Within HSE06+D3, Ca2PbCl6 in P-31m ((0001) in-plane biaxial strain of +1.5%) is found to have a calculated E_g of 5.1 eV.

Nb2O5 in Pbam was studied in PET-MAD-S 1.6 (machine-learned potential), where its V/N equals 18 Å³/atom. When Nb2O5 (C2/c) is measured, the volume is 11.91 Å³/atom (diffraction).

ScSe4 in P4/mcc was studied in DFT-HSE06, where its calculated E_g equals 0.0 eV.

Within HISS, C12H4N2Se2 in P-1 (keeping the C12H4N2S2 lattice) is found to have a calculated E_g of 1.0 eV.

Within WC, ordered Hf0.5Zr0.5Mo2O8 in Pm is found to have a calculated E_g of 3.1 eV.

LiAgNaTaTe4 in P222 was studied in DFT-PBEsol (remark: doubtful), where its electron band mass equals 0.92 m_e.

Within DFT-HSE06, Ti2FePdSb2 in I-42d is found to have a calculated E_g of 1.1 eV.

Within DFT-PBEsol, CaSnTeO6 in P312 (under uniaxial strain of +3% in the [1-100] direction, other dimensions fixed) is found to have a hole conductivity effective mass (directional harmonic mean) of 3.438 m_e, an energy difference ΔE with respect to the unstrained lattice of 8.019 meV/atom and a tension-positive uniaxial stress of 6.653 GPa.

USn3 in P4/mmm ((110) biaxial strain, ε_∥ = +4.5%, ε_⊥ = 0) was studied in DFT-HSE06, where its near-Fermi-level density of states (DOS, window half-width ≈ 0.4 eV) equals 0.451 states/eV per atom and its largest local magnetic moment (spin contribution) equals 2.619 μ_B.

Within r2SCAN+D3(BJ), C21H12OSe2 in P2/c (remark: doubtful: the cells may differ in a second way, such as a distortion that only some of them made, so their differences needn't come from the stated change) is found to have a V/N of 11 Å³/atom.

Within evGW0@r2SCAN, La3NbO7 in Pnma ((100) in-plane biaxial strain of +1.2%) is found to have a calculated E_g of 5.1 eV. Experimentally, unstrained La3NbO7 (phase not stated) has a band gap of 3.9 eV (powder).

Within rSCAN, ordered Ga0.5Al0.5Se in I4/mcm ((001) in-plane biaxial strain of +0.5%) is found to have a V/N of 24 Å³/atom.

Within OFR2, BaLaMn2S5 in P4/mmm ((001) in-plane biaxial strain of -0.75%) is found to have a near-Fermi-level density of states (DOS, window half-width ≈ 0.2 eV) of 0.230 states/eV per atom, a spin polarisation of the electronic states near the Fermi level of 40.40 % and a largest local magnetic moment (spin contribution) of 3.855 μ_B.

Within r2SCAN-L, TiGa2 in Cmmm (under uniaxial strain of +2.4% in the [010] direction, other dimensions fixed) is found to have a near-Fermi-level density of states (DOS, window half-width ≈ 0.2 eV) of 0.441 states/eV per atom.

Within HSE12s, Ti2TaMoRh2 in P4mm (remark: without LO-TO splitting) is found to have a highest phonon wavenumber at q = 0 (without LO–TO splitting) of 278 1/cm.

chalcopyrite ZnSnP2 in I-42d ((001) biaxial strain, ε_∥ = +2%, ε_⊥ = 0) was studied in DFT-r2SCAN, where its median ħω of optical transitions equals 4.139 eV, its energy difference ΔE with respect to the unstrained lattice equals 8.731 meV/atom and its mean in-plane stress (negative in compression) equals 3.037 GPa.

Pd2Cu13 in P-1 ((001) in-plane biaxial strain of -1.5%) was studied in MEAM (force field), where its V/N equals 12 Å³/atom.

Lu2Zn3Si in Fmmm was studied in DFT-r2SCAN, where its near-Fermi-level density of states (DOS, window half-width ≈ 0.4 eV) equals 0.450 states/eV per atom.

MgGeIn2O5 in P3m1 was studied in rev-vdW-DF2, where its calculated min. direct gap equals 1.157 eV.

Y4CNS2 in P2/m (-0.8% biaxial strain in the (001) plane) was studied in DFT (LDA), where its near-Fermi-level density of states (DOS, window half-width ≈ 0.2 eV) equals 0.221 states/eV per atom.

Pb2Ge3HgTe6 in C2/m was studied in PET-OMAD-S (machine-learned potential), where its VRH shear modulus G equals 21.42 GPa, its E_Hill equals 55.93 GPa, its Poisson's ratio (Voigt–Reuss–Hill average) equals 0.306, its polycrystalline longitudinal elastic wave velocity v_l equals 3.135 km s⁻¹, its S-wave velocity of the polycrystalline material equals 1.659 km s⁻¹ and its Debye temperature (elastic) equals 180.9 K.

SiF2O3S2 in P3121 was studied in rev-vdW-DF2, where its enthalpy of formation equals -1.5 eV per atom.

Within MACE-MPA-0 (machine-learned potential), Sc2NiIn8 in P4/mmm is found to have a bulk modulus of 62 GPa.

Nb2Se in P4/nmm was studied in rVV10, where its lowest Γ-point phonon frequency excluding acoustic modes (imaginary reported as negative) equals 51.06 1/cm.